DFT results

We ran GFN1-xTB (tight binding) on Si2GeSn (P3m1) (+2% biaxial strain in the (0001) plane, other dimensions held) and found that its minimum optical phonon frequency ω_min at the Γ point (imaginary modes negative) is 43.72 cm⁻¹.
We ran PBE+U on monoclinic Li2Ni2MnO6 (C2) and found that its volume is 10 Å³/atom.
We ran rVV10 on a 2D sheet of GeSb2Se2Te2 (uniaxial strain εyy = +2%, y in-plane and ⊥ shortest lattice vector) and found that its energy relative to the unstrained structure is 1.976 meV atom⁻¹ and its in-plane uniaxial stress (+ tensile, − compressive) is 1.453 N/m.
We ran PBEsol on trigonal MgZnO2 (P3m1) (uniaxial [0001] strain of +2%, laterally clamped) and found that its energy relative to the unstrained structure is 1.981 meV atom⁻¹ and its axial stress under uniaxial loading (tensile positive) is 3.500 GPa.
Experimentally, CuAlO2 (R-3m) has a volume of 10.04 Å³/atom (diffraction). We ran PBEsol on 3R-CuAlO2 and found that its volume is 10 Å³/atom.
We ran PBE on orthorhombic LuMnGe2 (Cmmm) and found that its volume is 17 Å³/atom.
We ran PBE on α-Ga2O3 and found that its mh* (harmonic average over directions) is 1.411 m_0.
In the lab, Hg (solid, R-3m) shows a band gap of 0 eV (a metal, no gap). When hexagonal Hg (P6/mmm) is calculated with WC, the computed Eg is 0.0 eV.
We ran LDA on monoclinic InAg7S4 (C2/m) (remark: doubtful: the gap is so narrow that the bands may be inverted) and found that its average electron effective mass is 0.14 m_0.
When CsCl-type CuZr (+0.5% uniaxial strain parallel to [110]) is calculated with PBE+rVV10L, the DOS near EF (about ±0.2 eV) is 1.359 states/eV per atom and the mean Fermi velocity ⟨vF⟩ is 2.975 10⁵ m/s.
We ran PBEsol on alpha-NiS (P63/mmc) (+2.4% biaxial strain in the (0001) plane, other dimensions held) and found that its avg. NN distance rNN is 2.380 Å, its shortest Ni–neighbor distance in the first coordination shell is 2.380 Å and its largest Ni–ligand distance in the first coordination shell is 2.538 Å.
When orthorhombic Sr2TiSnO6 (Amm2) (constrained to the Ba2TiSnO6 lattice) is calculated with PBEsol, the avg. NN distance rNN is 2.091 Å and the average of the 12 shortest interatomic distances from the Sr site is 2.883 Å.
When unstrained ZnO (P63mc) is measured, the static permittivity is 8.84. When B1 ZnO (under biaxial strain of -1.6% in the (001) plane) is calculated with PBEsol, the εs is 30.
We ran GFN1-xTB (tight binding) on SbB3N4 (Pmm2) and found that its volume is 13 Å³/atom.
We ran PET-OMat-S (machine-learned potential) on tetragonal Sc2Li2Sn (P4/mbm) and found that its C44 is 25.65 GPa, its Hill-averaged Poisson ratio is 0.339, its polycrystalline longitudinal elastic wave velocity vl is 4.335 km/s, its isotropic aggregate VS is 2.138 km/s and its elastic Debye temperature θD is 262.5 K.
We ran HSE06@PBE on tetragonal MgCd2Te3 (I-4m2) and found that its computed Eg is 1.8 eV.